formula; symmetry; functional; result; measured
hexagonal AgSrAs; P6_3/mmc, no. 194; PBEsol; average volume per atom 24.1 A^3/atom; volume = 24.55 Å³/atom (diffraction)
Ca11N8; P-1; r2SCAN; "site magnetic moment (max.) 0.53 μB; net magnetization 0.00 T"; -
RaGeF4; Aem2; HSE06; computed minimum direct band gap 5.61 eV; -
orthorhombic W3TaB2; Fmm2, no. 42; r2SCAN; "rigidity modulus 186.2 GPa; Young's modulus 469 GPa"; -